DFT results

monoclinic Na<sub>2</sub>In<sub>2</sub>SnSe<sub>6</sub> (#12), Mössbauer hyperfine parameters of 119Sn by r2SCAN+rVV10 -> Sn isomer shift relative to CaSnO<sub>3</sub> or SnO<sub>2</sub> 1.33 mm/s, quadrupole splitting (QS) at the Sn site 0.42 mm/s, main component V<sub>zz</sub> of the EFG tensor at Sn -5.07 ×10²¹ V/m², (V<sub>xx</sub> − V<sub>yy</sub>)/V<sub>zz</sub> at the Sn site 0.03
Y5Ge4 (Cmce) by r²SCAN -> bare conduction-electron plasma energy E<sub>p</sub> 2.19 eV, minimum unscreened plasma energy over polarizations 0.73 eV, position of the lowest plasmon resonance 14.83 eV, solar energy absorption of an opaque layer 53 %, visible light transmission (VLT) through a 10 nm film 32 %, hyperbolic bandwidth 0.00 eV
hexagonal HfTiCSb (#186) by r²SCAN -> average Bader volume of Hf 13.3 Å³, average Bader volume of Ti 9.8 Å³, average Bader volume of C 14.5 Å³, average Bader volume of Sb 26.9 Å³
orthorhombic SrCa<sub>2</sub>CdF<sub>8</sub> (#47) by r²SCAN -> electron band mass 0.68 m0
RhPd3Cu2 (P4/mmm) by r²SCAN -> imaginary part of the interband dielectric function at 0.5 eV 96, imaginary part of the interband dielectric function at 0.75 eV 72, imaginary part of the interband dielectric function at 1 eV 52, imaginary part of the interband dielectric function at 1.25 eV 39, imaginary part of the interband dielectric function at 1.5 eV 28, imaginary part of the interband dielectric function at 2 eV 20
triclinic SnBSe<sub>3</sub> (#1) by r2SCAN+rVV10 -> average Bader volume of Sn 28.4 Å³, average Bader volume of B 6.8 Å³, average Bader volume of Se 29.4 Å³
monoclinic CaAgCoF<sub>6</sub> (#9) by r2SCAN+U -> ΔE<sub>f</sub> -2.6 eV per atom
orthorhombic Sr<sub>4</sub>In<sub>3</sub>Sn (#25) by r²SCAN -> unscreened plasma frequency 1.34 eV, Fermi velocity v<sub>F</sub> (rms) 2.95 ×10⁵ m/s, interconnect figure of merit ρλ 95.1 ×10⁻¹⁶ Ω m², plasma frequency along the direction where it is lowest 0.67 eV, plasma frequency along the direction where it is highest 2.02 eV, ρ × λ (best axis) 49.4 ×10⁻¹⁶ Ω m²
ZnCrAsO6 (P42nm) by r2SCAN+U -> arsenic 4p occupation number per atom 1.1, mean energy of the filled arsenic 4p states measured from the valence band edge -6.38 eV, oxygen 2p occupation number per atom 4.9, mean energy of the filled oxygen 2p states measured from the valence band edge -3.52 eV
tetragonal Nb<sub>5</sub>Mo<sub>4</sub>Fe (#123) by r²SCAN -> volume dependence of the magnetic moment, ∂ln m/∂ln V 2.99, B 209 GPa
VFePdPt (I-4m2) by r²SCAN -> real part ε<sub>1</sub> of the complex permittivity for 633 nm light 1.2, imaginary part of the relative permittivity at 633 nm 32
orthorhombic SrRh<sub>2</sub>Al<sub>3</sub> (#63) by r²SCAN -> bulk modulus B 100 GPa
triclinic C<sub>12</sub>H<sub>15</sub>ClN<sub>2</sub>O<sub>5</sub> (#2) by r2SCAN+rVV10 -> ΔE<sub>f</sub> -0.4 eV per atom
tetragonal Pd<sub>6</sub>CuIn (#123) by r²SCAN -> indium 5p occupation number per atom 1.9, DOS-weighted average of E − E<sub>F</sub> over occupied In 5p states -3.72 eV
monoclinic ScGaAl<sub>2</sub>O<sub>6</sub> (#15) by r²SCAN -> ∂E<sub>g</sub>/∂p 37.2 meV/GPa, computed ∂E<sub>g</sub>/∂(ln V) -6.66 eV, computed derivative of the smallest direct gap with respect to ln V -6.77 eV, B 179 GPa
PbSe3 (P21/m) by r2SCAN+rVV10 -> in-plane electron effective mass 0.34 m0, electron DOS mass m<sub>de</sub> 0.52 m0, effective density of states at the conduction band edge at 300 K 9.5e+18 per cm³, E<sub>CB2</sub> − E<sub>CB1</sub> 0.44 eV, m<sub>h</sub>* 0.26 m0, in-plane hole effective mass m*<sub>h</sub>,∥ 0.21 m0
orthorhombic Li<sub>8</sub>La<sub>7</sub>Ge<sub>10</sub> (#65) by r²SCAN -> average volume per atom 22 A^3/atom [observed: volume 21.44 Å³/atom (200 K, diffraction)]
orthorhombic MnFeCuGe<sub>2</sub> (#51) by r²SCAN -> net magnetization 1.0 μB/atom
tetragonal TiCuSiAs (#129) by r²SCAN -> main component V<sub>zz</sub> of the EFG tensor at Ti 0.10 ×10²¹ V/m², (V<sub>xx</sub> − V<sub>yy</sub>)/V<sub>zz</sub> at the Ti site 0.00, Ti quadrupolar coupling constant C<sub>Q</sub> (absolute value) 0.627 MHz, highest ν<sub>NQR</sub>(Ti) 0.134 MHz, main component V<sub>zz</sub> of the EFG tensor at Cu 2.45 ×10²¹ V/m², (V<sub>xx</sub> − V<sub>yy</sub>)/V<sub>zz</sub> at the Cu site 0.00
tetragonal MnRh<sub>3</sub>Ga<sub>4</sub> (#123) by r²SCAN -> absorption cross section per unit volume of a small sphere in water from 400 to 700 nm 16 μm²/μm³, absorption cross section per unit volume of a small sphere in water from 700 to 1350 nm 5.5 μm²/μm³
tetragonal Zr<sub>5</sub>Al<sub>3</sub> (#140) by r²SCAN -> worst-axis resistivity scaling figure of merit ρ<sub>0</sub> × λ 40.5 ×10⁻¹⁶ Ω m², transport spin polarization 14 %
Cs2K5O2Br3 (I4/mmm) by r2SCAN+rVV10 -> hole eff. mass (ab plane) 1.7 m0, effective mass of holes in the c direction 26 m0
tetragonal TiTaFe<sub>2</sub> (#123) by r²SCAN -> elastic tensor component C<sub>11</sub> 277 GPa, elastic tensor component C<sub>12</sub> 113 GPa, elastic tensor component C<sub>13</sub> 99.6 GPa, elastic tensor component C<sub>33</sub> 307 GPa, elastic tensor component C<sub>44</sub> 84.0 GPa, elastic tensor component C<sub>66</sub> 105 GPa
CaSb (P-62m) by r2SCAN+rVV10 -> imaginary part of the interband dielectric function at 0.5 eV 2.3, imaginary part of the interband dielectric function at 0.75 eV 10, imaginary part of the interband dielectric function at 1 eV 8.0, imaginary part of the interband dielectric function at 1.25 eV 8.1, imaginary part of the interband dielectric function at 1.5 eV 13, imaginary part of the interband dielectric function at 2 eV 3.2
hexagonal RhIn<sub>6</sub>Sb<sub>2</sub> (#189) by r2SCAN+rVV10 -> density of states at the Fermi energy including spin-orbit interaction 0.35 per eV per atom
monoclinic SrZnF<sub>4</sub> (#14) by r2SCAN shifted to the HSE06 gap -> threshold energy for direct absorption of 1 per micrometer 8.15 eV, computed offset of the absorption onset above the band gap 1.00 eV, threshold energy for direct absorption of 10 per micrometer 8.71 eV, α<sub>dir</sub>(589 nm) 0.00 per μm, ideal solar conversion efficiency of a 0.5 micron thick PV cell without phonon-assisted absorption 0.0 %
AgPO4 (C2/c) by r²SCAN -> silver 4d occupation number per atom 9.1, mean energy of the filled silver 4d states measured from the valence band edge -3.52 eV, phosphorus 3p occupation number per atom 1.0, mean energy of the filled phosphorus 3p states measured from the valence band edge -4.94 eV, oxygen 2p occupation number per atom 4.9, mean energy of the filled oxygen 2p states measured from the valence band edge -2.88 eV
tetragonal CaCe<sub>2</sub>S<sub>2</sub>F<sub>4</sub> (#139) by r²SCAN -> depth of the opposite-spin VBM below the overall VBM 1.70 eV, energy of the other spin channel's band edge above the conduction band minimum 0.20 eV
Ba4US6 (R-3c) by r2SCAN+rVV10 -> maximum spin moment within an atomic sphere 1.90 μB, mean spin splitting ⟨ΔE<sub>s</sub>⟩ of the filled bands (topmost 1 eV) 0.000 eV, average spin splitting within 1 eV above the conduction band minimum 0.008 eV, energy of the lowest competing magnetic order relative to the lowest altermagnetic order 0.1 meV per magnetic atom
Sr3Th2ZrP6 (C2/m) by HSE -> computed direct band gap 1.00 eV, computed energy gap including spin-orbit interaction 0.44 eV, computed E<sub>g</sub>^dir (with SOC) 0.89 eV
monoclinic Ni<sub>2</sub>Cu<sub>3</sub>Zn<sub>4</sub> (#12) by r²SCAN (remark: metallic, and in good metals electrons carry most of the heat) -> B/G 2.85, speed of sound (longitudinal) 5.04 km s⁻¹, S-wave velocity V<sub>S</sub> 2.46 km s⁻¹, average speed of sound 2.77 km s⁻¹, θ<sub>D</sub> 360 K, theoretical minimum κ<sub>L</sub> 1.1 W m⁻¹ K⁻¹
monoclinic RbInP<sub>2</sub>O<sub>7</sub> (#14) by r²SCAN -> ΔE<sub>f</sub> -2.4 eV per atom